First-principles data

When Co2 O8 Re1 W1 (P2, no. 3) is calculated with PBEsol, the calculated band gap is 0.00 eV.
When Nb2 S1 Se3 (P-6m2, no. 187) ((0001) in-plane biaxial strain of +1.5%) is calculated with LDA, the calculated band gap is 0.00 eV.
We ran r2SCAN on Ag1 Lu1 Se2 (P212121, no. 19) (+1.2% [100] uniaxial strain) and found that its calculated band gap is 1.61 eV.
We ran r2SCAN on Mo3 Ta2 W1 (Amm2, no. 38) (strained +2.25% in shear between [001] and [100]) and found that its calculated band gap is 0.00 eV.
When O6 Pb1 Sr1 Ti2 (P4mm, no. 99) is calculated with HSE06, the calculated band gap is 3.32 eV. In the lab, Pb0.5Sr0.5TiO3 (alloy) shows an optical gap of 3.55 eV (film).
We ran HSE06@PBE on K1 Li1 Nb2 O6 (R3, no. 146) and found that its calculated band gap is 4.57 eV.
When Ag2PdSn (Pm) (-3% uniaxial strain along [001]) is calculated with PBEsol, the calculated band gap is 0.00 eV.
When TiZrS4 (P3m1) (-1.5% uniaxial strain along [11-20]) is calculated with GW (G0W0@PBE), the calculated band gap is 0.86 eV.
When Si8 Ti3 V1 (Amm2, no. 38) (in the unit cell of HfTi3Si8) is calculated with optB86b-vdW, the calculated band gap is 0.00 eV.
We ran PBE on Co2 Fe1 Pt1 (Cm, no. 8) (-1.5% [001] uniaxial strain) and found that its calculated band gap is 0.00 eV.
We ran GW (G0W0@PBE) on antifluorite Li2O ((110) in-plane biaxial strain of +2.4%) and found that its calculated band gap is 7.17 eV. Experiment gives unstrained Li2O (Fm-3m) a band gap of 8.0 eV (single crystal).
When AgLaNb2O7 (I-4m2) (at 5 GPa) is calculated with PBE, the calculated band gap is 0.53 eV.
We ran PBEsol on Bi1 Co2 In1 (P21, no. 4) (external pressure of 4 GPa) and found that its calculated band gap is 0.00 eV.
We ran PBE on Al2 In1 O6 Sc1 (R3, no. 146) ((11-20) plane strained biaxially by +2%, remaining dimensions unchanged) and found that its calculated band gap is 3.42 eV.
We ran HSE06@PBE on demicheleite-(I) (BiSI) (-4.5% [100] uniaxial strain) and found that its calculated band gap is 2.45 eV. As measured, unstrained BiSI (Pnma) has a band gap of 1.63 eV (band-edge photoluminescence peak at room temperature).
When Sn4STe3 (Pm) (on the lattice of Ge4STe3) is calculated with PBEsol, the calculated band gap is 0.00 eV.
When C4 S1 Se1 Te2 Tl8 (R3m, no. 160) ((11-20) plane strained biaxially by +2%, remaining dimensions unchanged) is calculated with PBEsol, the calculated band gap is 0.00 eV.
We ran HSE06 on TiPtSe2Te2 (Pm) and found that its calculated band gap is 0.00 eV.
We ran PBEsol on Sr2CaF6 (Immm) (+3.6% biaxial strain in the (001) plane, other dimensions held) and found that its calculated band gap is 6.55 eV.
When galena (PbS) (Fm-3m, no. 225) is calculated with GW (G0W0@PBE), the calculated band gap is 0.70 eV. As measured, it has a band gap of 0.4 eV (bulk).
When Al1 H3 S3 (P212121, no. 19) is calculated with PBE+D3(BJ), the calculated band gap is 2.82 eV.
We ran PBE0 on K3 P1 (P63/mmc, no. 194) and found that its calculated band gap is 1.53 eV.
We ran PBE0@PBE on Mg3 S1 Se2 (P3m1, no. 156) (-0.5% [11-20] uniaxial strain) and found that its calculated band gap is 4.19 eV.
When 2H-WSe2 (-1.2% [0001] uniaxial strain) is calculated with GW (G0W0@PBE) (remark: doubtful), the calculated band gap is 1.16 eV. When unstrained WSe2 (2H, P63/mmc) is measured, the band gap is 1.2 eV (bulk, indirect).
We ran PBEsol on Ni1 Pd1 Pt2 Si4 (Pm, no. 6) ((001) in-plane biaxial strain of +0.75%) and found that its calculated band gap is 0.00 eV.
We ran HSE06@PBE on Na2 Nb1 O6 Ta1 (R-3, no. 148) and found that its calculated band gap is 4.11 eV.
When gamma-Ge3N4 (+2% [110] uniaxial strain) is calculated with LDA, the calculated band gap is 1.58 eV.
We ran HSE06@PBE on O6 Sn1 Sr1 Zr2 (Pmm2, no. 25) and found that its calculated band gap is 4.22 eV.
When a two-dimensional crystal of Fe2 S1 Te1 (+4.8% in-plane uniaxial strain perpendicular to the shortest lattice vector, other dimensions fixed) is calculated with PBEsol (remark: doubtful), the calculated band gap is 0.00 eV.
When Ag3 O4 V1 (C2/c, no. 15) is calculated with HSE06, the calculated band gap is 2.07 eV.
We ran HSE06 on K3Na3Cu6As4 (Cm) and found that its calculated band gap is 1.52 eV.
We ran r2SCAN on KNO3-IV and found that its calculated band gap is 3.36 eV.